(H3O)CF3SO3 (P21/c): theory against experiment

### Volume
| source | value | notes |
|---|---|---|
| r2SCAN+rVV10 | 10.67 Å³/atom | calculated |
| expt. | 11.89 Å³/atom | diffraction |